Computed values

DFT-LDA gives neutral Mg(Zn) in rhombohedral Mg₃Zn₂O₅ (R3̄m, #166) (supercell size: 40 atoms) a calculated largest energy gap near the Fermi level of 2.604 eV and a calculated electronic gap between occupied and empty levels of 2.604 eV.
DFT (PBEsol) predicts that neutral V(Cu) in stannite-type CZTS (supercell size: 32 atoms) has a calculated largest energy gap near the Fermi level of 0.281 eV and a calculated electronic gap between occupied and empty levels of 0.000 eV.
As measured, CdTe (P63mc) has a band gap of 1.47 eV (film, UV-Vis absorption). HSE06@PBE predicts that hexagonal cadmium telluride has a calculated largest energy gap near the Fermi level of 1.355 eV and a calculated electronic gap between occupied and empty levels of 1.355 eV.
HSE03 gives Te(S) (site 1 of 5) in monoclinic Cd₄Hg₂S₅Se (Cm, #8) (1/15 substitution) a calculated largest energy gap near the Fermi level of 1.125 eV and a calculated electronic gap between occupied and empty levels of 1.125 eV.